Formula; Symmetry; measured; Method; Volume [Å³/atom]
TiVRuAl; F-43m; -; r2SCAN meta-GGA; 14.5
trigonal FrK2Yb(PO4)2; P-3m1, #164; -; r2SCAN meta-GGA; 15.8
orthorhombic Ag2Se; Cmcm, #63; Ag2Se (P212121): volume = 19.80 Å³/atom (diffraction); r2SCAN meta-GGA; 22.9
monoclinic LiNpMo2O8; C2, #5; -; r2SCAN meta-GGA; 13.0
monoclinic Cs2Dy2HfS6; C2/m, #12; -; r2SCAN+rVV10; 29.3
monoclinic Ba3PtO6; C2/m, #12; -; r2SCAN meta-GGA; 16.9
orthorhombic FrCuVF6; Imma, #74; -; r2SCAN+U; 15.8
cubic Sr2P7I; P213, #198; -; r2SCAN+rVV10; 24.6
Na2HgCl4; Cmmm; -; r2SCAN+rVV10; 24.4
tetragonal Ti2FeCoIr2In2; P-4m2, #115; -; r2SCAN meta-GGA; 15.2
orthorhombic Ca6Ag2In; Immm, #71; -; r2SCAN meta-GGA; 31.5
orthorhombic Hf4Ga3Al; Pmm2, #25; -; r2SCAN meta-GGA; 18.6
tetragonal CrZn12; I4/mmm, #139; -; r2SCAN meta-GGA; 14.5
monoclinic TbYSi2O7; C2, #5; -; r2SCAN meta-GGA; 13.1
trigonal Ba3SrRu2O9; P-3m1, #164; -; r2SCAN meta-GGA; 14.7
Cs3NaAg2As2; Pm; -; r2SCAN+rVV10; 33.6
rhombohedral Sr2TeS; R-3m, #166; -; r2SCAN+rVV10; 31.8
Rh2Pt9Zn; P4/mmm; -; r2SCAN meta-GGA; 14.9
cubic Sr8Al7; P213, #198; -; r2SCAN meta-GGA; 34.6
rhombohedral Sc2NiRh3; R-3m, #166; -; r2SCAN meta-GGA; 15.4
monoclinic K2NdYS4; P2/m, #10; -; r2SCAN+rVV10; 26.5
orthorhombic AgAuSe; Cmcm, #63; -; r2SCAN meta-GGA; 23.8
trigonal NaYCdF6; P3, #143; -; r2SCAN meta-GGA; 12.0
hexagonal TiAuZn; P63/mmc, #194; -; r2SCAN meta-GGA; 15.8
tetragonal Y5Mg4Au; P4/mmm, #123; -; r2SCAN meta-GGA; 26.6
triclinic PtC10N2H8Cl4; P-1, #2; volume = 12.78 Å³/atom (150 K, diffraction); r2SCAN+rVV10; 12.3
tetragonal UBiSb; P4/nmm, #129; -; r2SCAN+rVV10; 29.2
hexagonal LuAgSn; P-62m, #189; -; r2SCAN meta-GGA; 22.5
monoclinic Rb3CeSc2Te6; C2/m, #12; -; r2SCAN+rVV10; 35.7
Y7Ru2Te2; Imm2; -; r2SCAN meta-GGA; 27.0
tetragonal Zr5Fe2Au; I4/mcm, #140; -; r2SCAN meta-GGA; 19.3
trigonal Cs2AgAlCl6; P-3m1, #164; -; r2SCAN+rVV10; 28.0